{"compound": "SrAuSi2P3", "space_group": "P21/m, no. 11", "method": "optB88-vdW", "remark": "doubtful: it includes the strain energy of another functional's geometry", "ΔEf [eV per atom]": -0.5}
{"compound": "In4NAs3", "space_group": "Pmm2, no. 25", "method": "r2SCAN meta-GGA", "volume per atom [Å3/atom]": 25}
{"compound": "GeSi5", "space_group": "P3m1, no. 156", "system": "-2.25% biaxial strain parallel to (0001)", "method": "PBEsol on HSE06 bands + spin-orbit coupling", "300 K hole mobility μp, avg. over crystal directions [cm²/Vs]": 1831, "mean μp within the strained plane at T = 300 K [cm²/Vs]": 2459, "p-type carrier mobility at 300 K, perpendicular to the plane of applied strain [cm²/Vs]": 574.1}
{"compound": "Al3PAsSb", "space_group": "C222", "method": "r2SCAN+rVV10", "remark": "doubtful: it includes the strain energy of another functional's geometry", "ΔEf [eV per atom]": -0.5}
{"compound": "27R-SiC", "space_group": "R3m", "system": "+1.5% uniaxial strain along [1-100]", "method": "DFT (PBEsol)", "volume per atom [Å3/atom]": 10, "lab value": "unstrained SiC (27-layer polytype, R3m): volume 10.34 Å³/atom (diffraction)"}
{"compound": "Ti2PtIrCu2Al2", "space_group": "P-4m2, no. 115", "method": "r2SCAN meta-GGA", "remark": "doubtful: the average over energy may be far from the value at the Fermi level itself, and can even change the other way", "density of states N(E) averaged over approximately EF ± 0.2 eV [states/eV per atom]": 0.600}
{"compound": "RbKPtH2", "space_group": "R3m, no. 160", "method": "MACE-MPA-0+D3(BJ) (machine-learned potential)", "bulk modulus [GPa]": 20}
{"compound": "Ba2AgSb", "space_group": "Fm-3m, no. 225", "system": "lattice fixed to that of Ca2AgSb", "method": "HSE06 hybrid DFT", "theoretical band gap [eV]": 0.2}
{"compound": "Y6Ge3Se2S", "space_group": "C2/m, no. 12", "method": "DFT (PBEsol)", "theoretical band gap [eV]": 0.0}
{"compound": "TiMnIr8", "space_group": "P4/m, no. 83", "method": "HSE06 hybrid DFT", "magnetic moment per atom [μB per atom]": 0.4}
{"compound": "CsCl-type ScCu", "method": "PBEsol+SOC", "density of states N(E) averaged over approximately EF ± 0.2 eV [states/eV per atom]": 0.673, "Fermi-surface average of vF [10⁵ m/s]": 4.913}
{"compound": "Hf5SnSe12", "space_group": "F222, no. 22", "method": "DFT (PBEsol)", "average distance between Hf and its 4 nearest neighbours [Å]": 2.649}